Sr2InBi5 (space group Cmmm) was studied in BLYP, where its volume equals 35.7 Å³/atom.
Within DFT-PBEsol, Zr6FeCd5 (space group Immm) (at 4 GPa) is found to have a volume of 19.3 Å³/atom.
Within DFT-r2SCAN, Si3GeSn2 (space group No. 156) (-3% biaxial strain in the (0001) plane) is found to have a volume of 23.8 Å³/atom.
Within DFT-PBEsol, Cu3CdBe3S7 (space group No. 160) is found to have a volume of 16.6 Å³/atom.
bct In was studied in SCAN, where its volume equals 26.1 Å³/atom. When it is measured, the volume is 26.02 Å³/atom (diffraction).
BiAlSe (space group No. 62) was studied in LAK, where its volume equals 30.9 Å³/atom.
Within DFT (LDA), Si (space group Ia-3) is found to have a volume of 17.7 Å³/atom. Experiment gives it a volume of 18.26 Å³/atom (diffraction).
Within rigid-ion Morse (force field), Mg4SnSiO8 (space group P3m1) (+2% uniaxial strain along [1-100]) is found to have a volume of 11.7 Å³/atom.
Within DFT-r2SCAN, PdAg2O2 (space group No. 71) is found to have a volume of 13.6 Å³/atom. Experiment gives it a volume of 13.56 Å³/atom (diffraction).
Within DFT-PBEsol, Cu6Si2O7 (space group P2/c) is found to have a volume of 11.2 Å³/atom.
AlZn2CuTe4 (space group No. 39) was studied in DFT-HSE06, where its volume equals 28.4 Å³/atom.
Within DFT-r2SCAN, Ba2Hg2PBiO (space group Cm) (remark: doubtful: the cells may differ in a second way, such as a distortion that only some of them made, so their differences needn't come from the stated change) is found to have a volume of 29.6 Å³/atom.
Within mBEEF, TlK2Br3 (space group No. 71) is found to have a volume of 37.7 Å³/atom.
Within DFT-PBEsol, In12NiCo (space group No. 139) (+1.5% biaxial strain in the (110) plane) is found to have a volume of 22.9 Å³/atom.
Within DFT-PBEsol, RhLiCs2F6 (space group No. 164) (+1% uniaxial strain along [11-20]) is found to have a volume of 17.0 Å³/atom.
Within DFT-r2SCAN, Ga5CoY (space group No. 123) (+1.5% biaxial strain in the (001) plane) is found to have a volume of 17.3 Å³/atom.
SnGa2NiAg2La3 (space group No. 46) was studied in r2SCAN+rVV10, where its volume equals 22.8 Å³/atom.
InAgPd2Sc4 (space group No. 166) (+0.5% biaxial strain in the (11-20) plane) was studied in DFT-PBEsol, where its volume equals 19.1 Å³/atom.
Ru3Fe (space group No. 139) was studied in r2SCAN+rVV10 (remark: not the ground state), where its volume equals 13.1 Å³/atom.
Within DFT-PBEsol, bct-BN is found to have a volume of 6.1 Å³/atom. As measured, BN (F-43m) has a volume of 5.91 Å³/atom (diffraction).
Cu5Ni (space group No. 164) was studied in DFT-PBEsol, where its volume equals 11.2 Å³/atom.
Within PET-MAD-S 1.6 (machine-learned potential), IrCoNb2 (space group No. 31) (-1.5% biaxial strain in the (010) plane) (remark: doubtful: it relaxed to a cell whose proportions differ from the given one's by over 8%) is found to have a volume of 15.6 Å³/atom.
Ga2In2P3As (space group No. 6) (+1.5% biaxial strain in the (001) plane) was studied in SevenNet-l3i5 (machine-learned potential), where its volume equals 24.8 Å³/atom.
Co3Si2 (space group No. 166) was studied in DFT-PBEsol, where its volume equals 11.5 Å³/atom.